DFT results

B3LYP gives cubic CdF$_2$ a static dielectric constant of 9.2. In experiments on it, the static permittivity is 8.33 (fluorite, 298 K).
PBE0 predicts that chalcopyrite CdGeP$_2$ has a static dielectric constant of 11.8. Experimentally, it has a static permittivity of 12.02 (chalcopyrite).
DFT (LDA) gives 1T-ZrS2 (P-3m1) a static dielectric constant of 36.9. In the lab, it shows a static permittivity of 34.5 (in the basal plane, infrared reflectivity).
HSEsol gives FeTmO$_3$ (#62) a static dielectric constant of 24.4.
DFT-r2SCAN gives rock-salt NaF a static dielectric constant of 4.6. When it is measured, the static permittivity is 5.07 (rock salt).
r²SCAN+D3 gives B$_4$C (#8) a static dielectric constant of 7.8. Experimentally, B4C (rhombohedral, R-3m) has a static permittivity of 10.
r²SCAN0 gives fluorite-type SrCl$_2$ (#225) a static dielectric constant of 7.0. In the lab, SrCl2 (Fm-3m) shows a static permittivity of 9.19 (298 K).
revPBE predicts that scheelite-type BaWO4 (I41/a) has a static dielectric constant of 10.9. Experiment gives it a static permittivity of 8.2 (ceramic, microwave frequency, sintered).
PBE+U gives Ni$_3$B$_2$O$_6$ (#58) a static dielectric constant of 8.2.
PBE+D3 predicts that perovskite ZnKF$_3$ has a static dielectric constant of 9.7. As measured, ZnKF3 (Pm-3m) has a static permittivity of 8.85.
B3LYP predicts that Ba3MgTa2O9 (P-3m1) has a static dielectric constant of 32.9. Experiment gives Ba3MgTa2O9 (P-3m1) a static permittivity of 24.6 (hexagonal perovskite).
DFT-PBE predicts that Sr(NO3)2 (Pa-3) has a static dielectric constant of 7.1. As measured, Sr(NO3)2 (Pa-3) has a static permittivity of 5.33 (powder, 292 K, radio-frequency dielectric measurement).
B3LYP gives melilite-type ZnCa$_2$Si$_2$O$_7$ a static dielectric constant of 12.2. Experiment gives it a static permittivity of 11 (polycrystal, microwave measurement).
revPBE gives double perovskite NbGdBa$_2$O$_6$ (#87) a static dielectric constant of 75.8. As measured, it has a static permittivity of 40 (Hakki-Coleman resonator).
revPBE gives rock-salt BaS a static dielectric constant of 16.3. In experiments on it, the static permittivity is 11.3.
HSEsol gives MnNb2O6 (Pbcn) a static dielectric constant of 22.0. Experiment gives it a static permittivity of 22.4 (ceramic, microwave frequency).
DFT (LDA) predicts that ZnGd$_2$BaO$_5$ (#62) has a static dielectric constant of 21.7. In experiments on it, the static permittivity is 17.2 (ceramic, at 9.8 GHz).
r²SCAN+rVV10 predicts that zinc-blende CdTe (F-43m) has a static dielectric constant of 10.5. Experimentally, CdTe (F-43m) has a static permittivity of 10.2 (zincblende, 300 K).
DFT (LDA) gives CsCl-type TlBr (#221) a static dielectric constant of 41.1. In the lab, it shows a static permittivity of 29.8 (BCC, 300 K).
DFT (LDA) predicts that double perovskite NbInCa$_2$O$_6$ has a static dielectric constant of 26.2. As measured, Ca(In0.5Nb0.5)O3 (alloy, perovskite) has a static permittivity of 30 (ceramic, microwave frequency).
r²SCAN+D3, with HSE06's ε∞ gives spinel Cr$_2$CdO$_4$ a static dielectric constant of 9.8.
HSE06+D3 gives Al$_2$Ca$_3$Si$_3$O$_{12}$ garnet a static dielectric constant of 8.3. Experiment gives it a static permittivity of 7.6 (grossularite garnet).
DFT-PBE predicts that malayaite (SnCaSiO$_5$) has a static dielectric constant of 20.0. As measured, it has a static permittivity of 11.4 (polycrystal, microwave dielectric measurement).
revPBE predicts that Ti$_5$BaO$_{11}$ (#14) has a static dielectric constant of 82.9. In the lab, Ti5BaO11 (P21/c) shows a static permittivity of 42 (ceramic, microwave frequency, sintered at 1120 C).
DFT-r2SCAN gives LaPO4 (P21/c) a static dielectric constant of 12.2. In the lab, it shows a static permittivity of 10.4 (polycrystal, microwave resonance).
r²SCAN+D3 predicts that InBr (Cmcm) has a static dielectric constant of 49.0. When InBr (Cmcm) is measured, the static permittivity is 34.7.
B3LYP predicts that Bi4Ge3O12 (I-43d) has a static dielectric constant of 14.1. Experiment gives it a static permittivity of 16 (eulytine, single crystal).
DFT-HSE06 gives magnesite (MgCO$_3$) (#167) a static dielectric constant of 6.7. As measured, it has a static permittivity of 8.1 (291 K, at 0.2 MHz).
revPBE+D3 gives orthorhombic Sb$_2$Se$_3$ a static dielectric constant of 89.7. In experiments on it, the static permittivity is 110 (approximate, at 10 GHz).
DFT-HSE06 predicts that MnTbO$_3$ (#62) has a static dielectric constant of 17.5. Experiment gives it a static permittivity of 15.91 (single crystal, along a, 5 K, infrared reflectivity).
revPBE gives perovskite CoRbF$_3$ a static dielectric constant of 9.7. Experiment gives it a static permittivity of 6.32 (infrared reflectivity fit).
r²SCAN+D3 gives InI (Cmcm) a static dielectric constant of 46.3. As measured, it has a static permittivity of 25.7.